Crystal & Space group & System & Functional & Theoretical minimum direct band gap [eV] & observed \\
\hline
Y4Sc2InGaN8 & Cm, no. 8 & -2.4% equibiaxial strain in (001) & DFT-PBEsol & 0.682 & - \\
InGaSe2 & P-3m1, no. 164 & +1.2% equibiaxial strain in (0001) & GW (G0W0 from PBE) & 0.856 & - \\
Nb2O5 & P2/m & - & HSE06@PBE & 4.324 & Nb2O5 (orthorhombic, Pbam): band gap = 3.5 eV \\
Cs2BaPbI6 & P4/mmm, no. 123 & - & HSE06@PBE & 2.573 & - \\
CuAu-type GaInAs2 & - & +0.5% equibiaxial strain in (001) & r2SCAN0 & 1.565 & Ga0.5In0.5As (alloy, F-43m): band gap = 0.72 eV (polycrystal, 300 K, direct, n = 5e16 to 2.5e18 cm-3, photoconductivity) \\
SnPb3O4 & I4mm, no. 107 & under biaxial strain of +2.4% in the (001) plane, other dimensions fixed & DFT (LDA) & 1.741 & - \\
Na3HF2 & C2/m, no. 12 & - & HSE06@PBE & 5.386 & - \\
GeSiO4 & P321, no. 150 & -0.8% equibiaxial strain in (0001) & HSE06@PBE & 5.955 & - \\
cubic calcium zirconium oxide & Pm-3m, no. 221 & under 3 GPa pressure & HSE06@PBE & 5.665 & - \\
w-BN & P63mc & +2% uniaxial strain along [0001] & PBE0@PBE & 10.28 & BN (hexagonal (h-BN), P63/mmc): smallest direct gap = 6.4 eV (film, 300 K, photocurrent spectroscopy) \\
K2TeOF4 & Cmcm, no. 63 & under 10 GPa pressure & HSE06@PBE & 6.300 & - \\
Cd6TeS3Se2 & Cm, no. 8 & -0.5% equibiaxial strain in (001) & DFT-PBE & 0.427 & - \\
WSeTe & - & ultrathin sheet, uniaxially strained by +1.5% along a shortest lattice vector & HSE06@PBE & 1.891 & - \\
Ga5P3As2 & R3m, no. 160 & - & HSE06+D3(BJ) & 1.715 & GaP0.6As0.4 (alloy, F-43m): smallest direct gap = 2.16 eV (polycrystal, 1e+17 carriers per cm³, 300 K, electroreflectance) \\
In2PSb & P-4m2, no. 115 & +1.2% shear deformation between [100] and [001] & PBE0 & 0.933 & - \\
SiGe5N8 & R-3m, no. 166 & +6.75% shear deformation between [11-20] and [1-100] & HSE06@PBE & 2.755 & - \\